Simulation summary

We ran HSE06 on Zr on the Y site in Y₄ScSe₄ (I4/m) (sublattice concentration 1/16) and found that its density of states within about 0.4 eV of the Fermi level is 0.507 states/eV per atom.
We ran r²SCAN on Nb₂CrFe₃ (P6₃/mmc) (remark: doubtful) and found that its density of states within about 0.4 eV of the Fermi level is 0.950 states/eV per atom, its spin polarisation near the Fermi level is -0.14 %, its shear modulus (Hill average) is 87.73 GPa, its Young's modulus (Hill average) is 221.9 GPa, its elastic constant C11 is 283.3 GPa and its elastic constant C12 is 115.3 GPa.
When Y on the Ba site in BaMg₂Si₂ (I4/mmm) (sublattice concentration 1/5) is calculated with r²SCAN, the density of states within about 0.4 eV of the Fermi level is 0.320 states/eV per atom.
When Co on the Ni site in Mg₂PdNi (P4/mmm) (doped with 25% cobalt) is calculated with PBEsol+SOC, the density of states within about 0.4 eV of the Fermi level is 0.440 states/eV per atom, the net spin moment of the cell is 0.221 μB, the largest spin moment on one atom is 0.329 μB and the largest orbital moment on one atom, in size is 0.024 μB.
We ran AM05 on a neutral La vacancy in La2MnZnN (P4/mmm) (30-atom cell) and found that its density of states within about 0.4 eV of the Fermi level is 0.734 states/eV per atom, its net spin moment of the cell is 0.000 μB and its largest spin moment on one atom is 2.974 μB.
When a neutral vacancy on the O sublattice (site 6 of 8) in TiHf₂NbO₈ (Pmm2) (cell size N_atoms = 24) is calculated with HISS, the density of states within about 0.4 eV of the Fermi level is 0.128 states/eV per atom.
We ran r²SCAN on Nb₆PtAg (Pm-3) and found that its density of states within about 0.4 eV of the Fermi level is 1.016 states/eV per atom.
We ran mBEEF on Au on the Li site in Li₃BaNb₄O₁₂ (Im-3) (sublattice concentration 1/6) and found that its density of states within about 0.4 eV of the Fermi level is 0.147 states/eV per atom.
When Cl on the O site (6-fold site) in LTO La₂CuO₄ (sublattice concentration 1/16) is calculated with HSE06, the density of states within about 0.4 eV of the Fermi level is 0.089 states/eV per atom.
We ran r2SCAN+D3(BJ)-ATM on a neutral Zn-on-Al antisite defect (5-fold site) in Ca₂MgZn₄Al₃ (P-4m2) (cell size N_atoms = 30) and found that its density of states within about 0.4 eV of the Fermi level is 0.417 states/eV per atom.
We ran r²SCAN on a neutral vacancy on the In sublattice in Ni₅InTe (P4/mmm) (cell size N_atoms = 28) and found that its density of states within about 0.4 eV of the Fermi level is 0.695 states/eV per atom.
When Ta₂CrSe₄Te₂ (P3m1) is calculated with r2SCAN+rVV10 (remark: not the ground state; doubtful), the density of states within about 0.4 eV of the Fermi level is 0.596 states/eV per atom.
We ran HSE06+D3(BJ) on As substituting for S (next to 3 W) in TaWS2Se2 (R3m) (25% As) and found that its density of states within about 0.4 eV of the Fermi level is 0.454 states/eV per atom.
Measurements on CuCr2O4 (Fddd) find an ordered moment of 2.61 μB (for Cr, 2 K, neutron powder diffraction). We ran r²SCAN on cubic spinel CuCr₂O₄ and found that its density of states within about 0.4 eV of the Fermi level is 0.477 states/eV per atom, its spin polarisation near the Fermi level is 99.77 % and its largest spin moment on one atom is 2.467 μB.
When Zr₁₈Mo₆PdRh₁₁ (P-31m) is calculated with HSE06, the density of states within about 0.4 eV of the Fermi level is 0.432 states/eV per atom.
We ran LDA on Zn on the Si site in HfNi₂Si₂ (I4/mmm) (sublattice concentration 1/10) and found that its density of states within about 0.4 eV of the Fermi level is 0.598 states/eV per atom.